First-principles data

AlPS4 [P-42c], +1% biaxial strain in the (001) plane
functional: PBE+D3(BJ)
average volume per atom: 23.5 Å³ per atom
expt.: unstrained AlPS4 (P222): volume 23.99 Å³/atom (diffraction)

AgCuS [Cmcm]
functional: DFT (LDA)
average volume per atom: 17.0 Å³ per atom
expt.: volume 18.00 Å³/atom (diffraction)